How well do first-principles methods describe C8H22I6N2Pb (P21/c)?

### Volume
| source | value | notes |
|---|---|---|
| r2SCAN+rVV10 | 14.45 Å³/atom | calculated |
| expt. | 14.68 Å³/atom | 173 K, diffraction |